DFT results

PBEsol run on BaEuCu2Se2F2 (P4mm), superlattice, 1/1 stacking finished: crystal density = 6.967 g/cm3, average nearest-neighbor distance = 2.495 Å, length of lattice vector a = 4.064 Å, c lattice constant = 8.837 Å, mean separation ⟨d⟩ between europium and its 4 closest neighbors = 2.468 Å, mean separation ⟨d⟩ between barium and its 4 closest neighbors = 2.605 Å
HSE06 run on Be4IrAl (F-43m) finished: crystal density = 7.549 g/cm3, average nearest-neighbor distance = 2.272 Å, length of lattice vector a = 6.078 Å, mean separation ⟨d⟩ between iridium and its 16 closest neighbors = 2.548 Å
r²SCAN run on molybdenum diphosphide (MoP2) (Cmc21) finished: crystal density = 5.922 g/cm3, average nearest-neighbor distance = 2.267 Å, length of lattice vector a = 3.163 Å, unit-cell parameter b = 11.20 Å, c lattice constant = 5.001 Å, mean separation ⟨d⟩ between phosphorus and its 4 closest neighbors = 2.410 Å; vs experiment: a = 3.13, b = 11.12 Å (single crystal, single-crystal X-ray diffraction, on the paper's own axes)
PBEsol run on Fe6AlGa (P4/mmm), 1 + 1 superlattice finished: crystal density = 7.889 g/cm3, average nearest-neighbor distance = 2.453 Å, length of lattice vector a = 4.002 Å, c lattice constant = 5.674 Å, mean separation ⟨d⟩ between gallium and its 8 closest neighbors = 2.453 Å, mean separation ⟨d⟩ between aluminum and its 8 closest neighbors = 2.453 Å
r²SCAN run on Sr2Ni4GaGe (P21/m), superlattice, 2/2 stacking finished: crystal density = 5.986 g/cm3, average nearest-neighbor distance = 2.529 Å, length of lattice vector a = 5.684 Å, unit-cell parameter b = 6.596 Å, c lattice constant = 8.174 Å, conventional unit-cell parameter β = 90.03 deg
r²SCAN run on manganese metal (Mn) (Im-3m) finished: crystal density = 8.688 g/cm3, average nearest-neighbor distance = 2.389 Å, length of lattice vector a = 2.759 Å, mean separation ⟨d⟩ between manganese and its 8 closest neighbors = 2.389 Å; vs experiment: Mn (cubic): density = 7473 kg/m³ (298 K)
r²SCAN run on tricopper silicide (Cu3Si) (Pmmn) finished: crystal density = 7.788 g/cm3, average nearest-neighbor distance = 2.507 Å, length of lattice vector a = 4.085 Å, unit-cell parameter b = 5.144 Å, c lattice constant = 4.438 Å, mean separation ⟨d⟩ between silicon and its 12 closest neighbors = 2.541 Å
PBEsol run on ZnHgAs2P2 (R3m), superlattice, 2/2 stacking finished: crystal density = 6.629 g/cm3, average nearest-neighbor distance = 2.574 Å, length of lattice vector a = 3.438 Å, c lattice constant = 70.14 Å, mean separation ⟨d⟩ between mercury and its 12 closest neighbors = 3.369 Å, mean separation ⟨d⟩ between zinc and its 12 closest neighbors = 3.065 Å
HSE06 run on BSiGeAs (I212121), superlattice, 1/1 stacking finished: crystal density = 4.570 g/cm3, average nearest-neighbor distance = 2.136 Å, length of lattice vector a = 5.152 Å, unit-cell parameter b = 5.162 Å, c lattice constant = 10.19 Å, mean separation ⟨d⟩ between silicon and its 2 closest neighbors = 2.029 Å
r²SCAN run on molybdenum diarsenide (MoAs2) (C2/m) finished: crystal density = 8.022 g/cm3, average nearest-neighbor distance = 2.544 Å, length of lattice vector a = 9.069 Å, unit-cell parameter b = 3.325 Å, c lattice constant = 7.742 Å, conventional unit-cell parameter β = 119.3 deg; vs experiment: a = 9.064, c = 7.718 Å (monoclinic, single crystal, X-ray diffraction, on the paper's own axes)
r²SCAN run on HfTiIr2 (Pmma), 2 + 2 superlattice finished: crystal density = 15.77 g/cm3, average nearest-neighbor distance = 2.716 Å, length of lattice vector a = 4.246 Å, unit-cell parameter b = 3.576 Å, c lattice constant = 8.473 Å, mean separation ⟨d⟩ between hafnium and its 12 closest neighbors = 2.881 Å
r²SCAN run on La2MnRh2 (Immm) finished: crystal density = 7.996 g/cm3, average nearest-neighbor distance = 2.787 Å, length of lattice vector a = 4.268 Å, unit-cell parameter b = 6.004 Å, c lattice constant = 8.731 Å, mean separation ⟨d⟩ between lanthanum and its 15 closest neighbors = 3.394 Å
r²SCAN run on VCrB2 (Amm2), superlattice, 3/3 stacking finished: crystal density = 6.016 g/cm3, average nearest-neighbor distance = 1.973 Å, length of lattice vector a = 8.771 Å, unit-cell parameter b = 2.971 Å, c lattice constant = 7.916 Å, mean separation ⟨d⟩ between chromium and its 7 closest neighbors = 2.208 Å
PBEsol run on Ni2ZrTi (Pm), superlattice, 1/1 stacking finished: crystal density = 7.198 g/cm3, average nearest-neighbor distance = 2.560 Å, length of lattice vector a = 3.100 Å, unit-cell parameter b = 3.970 Å, c lattice constant = 5.040 Å, conventional unit-cell parameter β = 107.4 deg
r²SCAN run on Sc4FeCo (I422) finished: crystal density = 4.420 g/cm3, average nearest-neighbor distance = 2.698 Å, length of lattice vector a = 6.243 Å, c lattice constant = 5.678 Å, mean separation ⟨d⟩ between iron and its 10 closest neighbors = 2.727 Å
r²SCAN run on TiGaRuIr (P3m1), 3 + 3 superlattice finished: crystal density = 12.09 g/cm3, average nearest-neighbor distance = 2.591 Å, length of lattice vector a = 4.306 Å, c lattice constant = 10.54 Å, mean separation ⟨d⟩ between gallium and its 8 closest neighbors = 2.642 Å, mean separation ⟨d⟩ between titanium and its 8 closest neighbors = 2.633 Å
HSE06 run on BaSrIn2Sn2H2 (Pm), superlattice, 1/1 stacking finished: crystal density = 5.576 g/cm3, average nearest-neighbor distance = 2.353 Å, length of lattice vector a = 5.359 Å, unit-cell parameter b = 4.725 Å, c lattice constant = 8.162 Å, conventional unit-cell parameter β = 90.17 deg
r²SCAN run on Ba2PtAu (R3m) finished: crystal density = 6.843 g/cm3, average nearest-neighbor distance = 3.048 Å, length of lattice vector a = 4.749 Å, c lattice constant = 24.85 Å, mean separation ⟨d⟩ between gold and its 3 closest neighbors = 2.742 Å
r²SCAN run on Cu2TlInSe4 (I-4), superlattice, 1/1 stacking finished: crystal density = 6.290 g/cm3, average nearest-neighbor distance = 2.479 Å, length of lattice vector a = 5.847 Å, c lattice constant = 11.77 Å, mean separation ⟨d⟩ between indium and its 4 closest neighbors = 2.628 Å, mean separation ⟨d⟩ between thallium and its 4 closest neighbors = 2.715 Å
PBEsol run on VCrPt2 (P4/mmm), 4 + 4 superlattice finished: crystal density = 15.15 g/cm3, average nearest-neighbor distance = 2.653 Å, length of lattice vector a = 2.653 Å, c lattice constant = 30.72 Å, mean separation ⟨d⟩ between vanadium and its 12 closest neighbors = 2.688 Å, mean separation ⟨d⟩ between chromium and its 12 closest neighbors = 2.659 Å
r²SCAN run on HfVNi2Ge2 (Pmm2), 1 + 1 superlattice finished: crystal density = 9.488 g/cm3, average nearest-neighbor distance = 2.442 Å, length of lattice vector a = 3.061 Å, unit-cell parameter b = 4.034 Å, c lattice constant = 6.975 Å, mean separation ⟨d⟩ between vanadium and its 14 closest neighbors = 2.807 Å
r²SCAN run on TaMo3 (Immm) finished: crystal density = 12.02 g/cm3, average nearest-neighbor distance = 2.740 Å, length of lattice vector a = 3.186 Å, unit-cell parameter b = 4.508 Å, c lattice constant = 9.022 Å, mean separation ⟨d⟩ between molybdenum and its 8 closest neighbors = 2.756 Å
r²SCAN run on Zr3Ta3AlIr (R3), superlattice, 1/1 stacking finished: crystal density = 11.58 g/cm3, average nearest-neighbor distance = 2.676 Å, length of lattice vector a = 7.492 Å, c lattice constant = 9.162 Å, mean separation ⟨d⟩ between iridium and its 12 closest neighbors = 2.949 Å, mean separation ⟨d⟩ between aluminum and its 12 closest neighbors = 2.972 Å
r²SCAN run on Ta3Nb3Te2 (R32), superlattice, 1/1 stacking finished: crystal density = 12.22 g/cm3, average nearest-neighbor distance = 2.711 Å, length of lattice vector a = 7.452 Å, c lattice constant = 9.128 Å, mean separation ⟨d⟩ between niobium and its 14 closest neighbors = 3.064 Å, mean separation ⟨d⟩ between tantalum and its 14 closest neighbors = 3.060 Å